formula, symmetry, case, theory, remark, result, measured
Au3 Pd2 Pt2 Rh1, "P2/m, No. 10", -3% biaxial strain in the (001) plane, DFT-LDA, -, calculated E_gap 0.0 eV, -
Al1 In5 Sb6, "Immm, No. 71", -, TPSS, -, calculated E_gap 0.0 eV, -
As2 Ga1 In2 N1, "P3m1, No. 156", -, GGA-PBE, doubtful: the cell is unstable against strain in DFT, elastic modulus C11 40.95 GPa; elastic modulus C12 90.06 GPa; elastic modulus C13 38.31 GPa; elastic modulus C33 130.9 GPa; elastic modulus C44 23.27 GPa, -
w-AlN, -, +2.4% uniaxial strain along [11-20], PET-OMAD-S (machine-learned potential), -, volume 11 Å³ per atom, unstrained AlN (P63mc): volume 10.43 Å³/atom (diffraction)
Cu3 Fe1 O6 V2, "C2/m, No. 12", -, PBE+U, -, volume 12 Å³ per atom, -
Ba1 O6 Sr1 Zr2, "Imm2, No. 44", "-3% biaxial strain in the (010) plane, other dimensions held", SevenNet-l3i5+D3(BJ) (machine-learned potential), -, strain energy 34.31 meV atom⁻¹; average of the two in-plane principal stresses (tension taken as positive) -13.43 GPa, -
Li2 S4 Sn1 Sr1, "I-42m, No. 121", at 3 GPa, GGA-PBE, -, directionally averaged hole effective mass (harmonic mean) 0.730 m₀, -
Ge2 Sc2 Te5, "P-3m1, No. 164", at 6 GPa, rev-vdW-DF2, -, ΔV/V0 -10.92 %, -
In4PAsSb2, R3m, -, r2SCAN+rVV10, doubtful: it includes the strain energy of another functional's geometry, formation energy from the elements -0.2 eV per atom, -
WSTe, -, sheet, r²SCAN, doubtful, ionisation energy 4.4 eV, -
Fe3 Ni5 Zn2, "P4/mmm, No. 123", +6.75% shear strain between [100] and [001], MACE-MPA-0 (machine-learned potential), -, strain energy 18.20 meV atom⁻¹; σ_shear 7.320 GPa, -
Ga1 Se1 Te1 Tl1, "P4mm, No. 99", at 4 GPa, GGA-PBEsol, -, unit-cell edge length a 3.420 Å; theoretical density 8.728 g/cm^3; average nearest-neighbour interatomic distance 2.971 Å; ΔV/V0 -9.756 %, -
Ga3 In1 O6, "R3, No. 146", +2.4% biaxial strain in the (0001) plane, HSE06@PBE, -, calculated E_gap 3.3 eV, (In0.25Ga0.75)2O3 (alloy): band gap 4.55 eV (PLD film)
Sr2HfTiO6, Amm2, +3% biaxial strain in the (001) plane, BLYP+U, doubtful, directionally averaged hole effective mass (harmonic mean) 1.576 m₀, -
SnGeS4, I-4, +1.6% uniaxial strain along [100], GGA-PBE, -, CBM effective mass 0.38 m₀, -
O6 Sb1 Sn2 V1, "Pmm2, No. 25", -, GGA-PBEsol, -, formation energy from the elements -1.4 eV per atom, -
Ca2 Ge1 Li1, "F-43m, No. 216", -, PET-OMAD-S (machine-learned potential), -, formation energy from the elements -0.2 eV per atom, -
Nb1 O6 Pb2 Sc1, "Pmm2, No. 25", -, GGA-PBE, doubtful: it includes the strain energy of another functional's geometry, formation energy from the elements -2.2 eV per atom, -
PtLiAu2, P2/m, -, GGA-PBE, -, formation energy from the elements -0.3 eV per atom, -
As5 In6 Sb1, "Cm, No. 8", -, GGA-PBEsol, -, average In-site bond length (4 nearest neighbors) 2.670 Å, -
Ag5 Cu1 Sn2, "Pmm2, No. 25", -, GGA-PBEsol, -, density of electronic states g(E) within roughly 0.2 eV on either side of the Fermi level 0.282 states/eV per atom, -
Ag2CuO3, C2/c, -, DFT-LDA, -, calculated E_gap 0.0 eV, -
Re1 S2 Se2 Ti1, -, two-dimensional crystal, PET-OMat-S (machine-learned potential), -, formation energy from the elements -0.8 eV per atom, -
LaAlSi, I41md, -, GGA-PBE, -, volume 23 Å³ per atom, -
Ga2 S1 Te1, "P4/mmm, No. 123", at 2 GPa, GGA-PBEsol, -, unit-cell edge length a 3.882 Å; c-axis lattice parameter 5.479 Å; theoretical density 6.014 g/cm^3; average nearest-neighbour interatomic distance 2.740 Å; distance from gallium to the closest atom in its first coordination shell 2.740 Å; maximum distance from Ga to its first-shell neighbors 2.745 Å, -
Cd6 S3 Se1 Te2, "Pmm2, No. 25", -, DFT-LDA, -, directionally averaged hole effective mass (harmonic mean) 0.133 m₀, -
Al4 Ca1 Pb1 Te8, "P422, No. 89", -, PET-MAD-S 1.6 (machine-learned potential), -, elastic modulus C44 14.76 GPa; Poisson's ratio νH in the Hill approximation 0.294, -
C5 Hf1 Ta4, "C2/m, No. 12", -, PET-OMAD-S (machine-learned potential), -, K0 291 GPa, -
MnFe2CuGe2, P3m1, -, GGA-PBEsol, -, density of electronic states g(E) within roughly 0.2 eV on either side of the Fermi level 0.764 states/eV per atom; degree of spin polarisation around EF -20.83 %; max. atomic spin moment ms 2.566 μB, -
Ag3 O4 V1, "P-1, No. 2", +3% biaxial strain in the (001) plane, mBJ, -, directionally averaged hole effective mass (harmonic mean) 1.455 m₀, -
Ga1 In1 P2, "P3m1, No. 156", -, HSE06@PBE, -, calculated Eg^dir 1.454 eV, "Ga0.5In0.5P (alloy, F-43m): band gap 1.9 eV (298 K, direct, random alloy (disordered Ga/In))"
Bi3 Ca2 Mg4 P1, "Cm, No. 8", -, DFT-LDA, -, calculated Eg^dir 0.565 eV, -